LaNbRh2Bi2 [Pmn21]; DFT (r2SCAN); energy above hull (E_hull) 67 meV/atom; atomization energy per atom 4.94 eV per atom; ρ_calc 9.98 g/cc; SOC-corrected formation energy -0.598 eV per atom
NiCoV4O12 [P1]; r2SCAN+U; m*_DOS (electrons) 8.6 m0; conduction band effective density of states Nc at room temperature 6.3e+20 cm⁻³; CB1–CB2 separation within the CBM spin channel 0.01 eV; energy distance to the bottom of the conduction band of opposite spin 0.03 eV; valence-band hole effective mass 6.8 m0; hole DOS mass mdh 5.4 m0
Ca2PdAu3In2 [P3m1]; DFT (r2SCAN); enthalpy of formation -0.69 eV per atom
EuGe2O5 [C2/c]; hybrid DFT (HSE06); calculated energy gap 0.23 eV
UO2F2 [R-3m]; r2SCAN+rVV10; Pugh's ductility index (B/G) 1.68; longitudinal sound velocity 3.41 km s⁻¹; sound velocity vT (shear mode) 1.97 km s⁻¹; Debye-averaged speed of sound 2.18 km s⁻¹; Debye temperature 262 K; glass limit of κ_lat 0.66 W m⁻¹ K⁻¹
Hf2TiC2 [C2/m]; DFT (r2SCAN); bulk resistivity times mean free path along the axis where the product is largest 36.4 ×10⁻¹⁶ Ω m²
K2InSb [Pbcm]; r2SCAN+rVV10; Drude plasma frequency 0.23 eV; √⟨v_F²⟩ 1.32 ×10⁵ m/s; minimum plasma frequency 0.13 eV; largest intraband plasma frequency 0.27 eV
CrGa2Sb2 [Ibam]; DFT (r2SCAN); Bader partial charge averaged over Cr sites 0.56 e; Bader partial charge averaged over Ga sites 0.14 e; Bader partial charge averaged over Sb sites -0.42 e
MgFeV(P2O7)2 [P1]; hybrid DFT (HSE06); calculated direct gap Eg^dir 3.00 eV
gadolinium chromate(V) (GdCrO4) [I4122]; r2SCAN+U; magnetisation μ0M 1.14 T; vs experimental value: GdCrO4 (I41/amd): saturation moment per atom = 1.312 μB (powder, 4 K, SQUID magnetometry at 9 T)
Y4RuTe3 [Cmmm]; r2SCAN+rVV10; density of states at the Fermi level 0.62 per eV per atom
Na2CoF4 [Pbam]; r2SCAN+U; maximum local spin magnetic moment μ_spin within a sphere 2.62 μB; avg. spin splitting (VBM − 1 eV to VBM) 0.001 eV; splitting between spin-up and spin-down bands averaged over the bottom 1 eV of empty states 0.002 eV; ΔE (lowest non-altermagnetic order minus lowest altermagnetic order) 0.1 meV per magnetic atom